DFT results

formula  symmetry  system  experiment  theory  remark  maximum zone-center phonon frequency (no LO-TO splitting) [cm-1]
Nb2ZnC (niobium zinc carbide)  P6_3/mmc  (10-10) biaxial strain, ε_∥ = +2%, ε_⊥ = 0  -  DFT-PBEsol  without LO-TO splitting  658
InNiSb  F-43m  -  -  DFT-PBEsol  without LO-TO splitting  163
TaNi2Si2  I4/mmm  -  -  N12  without LO-TO splitting  550
intermetallic V2Fe  P-3m1  in the V2Ru lattice  -  DFT-HSE06  without LO-TO splitting  291
Ge2SnS2Te  P3m1  -  -  DFT-PBEsol  without LO-TO splitting  241
ZnCdSn2P3As  P1  +2% biaxial strain in the (001) plane, other dimensions held  -  MACE-MPA-0 (machine-learned potential)  without LO-TO splitting  300
cubic zirconium trialuminide  -  -  -  DFT (LDA)  without LO-TO splitting  332
intermetallic Ti3Pt4  I4/mmm  -  -  PET-MAD-S 1.6 (machine-learned potential)  without LO-TO splitting  249
SrCdF4 (strontium cadmium fluoride)  I4_1/a  -  -  DFT-HSE06  without LO-TO splitting  386
intermetallic ZrMn2  I4/mmm  in the VMn2 lattice  -  DFT-HSE06  without LO-TO splitting  396
TiV2MoO6  R3  +2.4% biaxial strain in the (11-20) plane  -  DFT-PBEsol  without LO-TO splitting  615
InSb (indium antimonide)  Cmcm  ε_biax = +3.6% in the (010) plane  unstrained InSb (zincblende, F-43m): highest zone-centre phonon = 179.6 cm⁻¹ (300 K, polarized micro-Raman)  DFT-r2SCAN  doubtful: the k-mesh, or the interpolation on it, may be too coarse; without LO-TO splitting  153
InGa3AlN5  R3m  -  -  DFT-r2SCAN  without LO-TO splitting  787
TiNb2Mn3  P4/mmm  -  -  SevenNet-l3i5 (machine-learned potential)  without LO-TO splitting  294
ZnSe  R3m  -  ZnSe (zinc blende, F-43m): highest zone-centre phonon = 205 cm⁻¹ (powder, 300 K, Raman scattering)  PET-MAD-S 1.6 (machine-learned potential)  without LO-TO splitting  244
intermetallic CrNi5  Cmmm  -  -  DFT-r2SCAN  without LO-TO splitting  293
intermetallic SrCuBi  P-6m2  -  -  DFT-HSE06  without LO-TO splitting  162
Cd4BeS5 (cadmium beryllium sulfide)  I-4m2  -  -  DFT-PBEsol  without LO-TO splitting  501
L12 ScIr3  Pm-3m  -  -  PET-OMAD-S (machine-learned potential)  without LO-TO splitting  270
CdI2-type hafnium diselenide  -  uniaxial ε_[11-20] = -2.4%, ε_⊥ = 0  -  PET-OMAD-S+D3(BJ) (machine-learned potential)  without LO-TO splitting  230
La3YO  Pm-3m  at 2 GPa  -  DFT-PBEsol  without LO-TO splitting  316
InAl3P4 (indium aluminum phosphide)  P3m1  -  -  DFT-PBEsol  without LO-TO splitting  451
B3N2P  I-4m2  -  -  vdW-DF3-opt1  without LO-TO splitting  1028
ThNBr (thorium nitride bromide)  P4/nmm  (001) biaxial strain, ε_∥ = -1.5%, ε_⊥ = 0  -  DFT-r2SCAN  without LO-TO splitting  596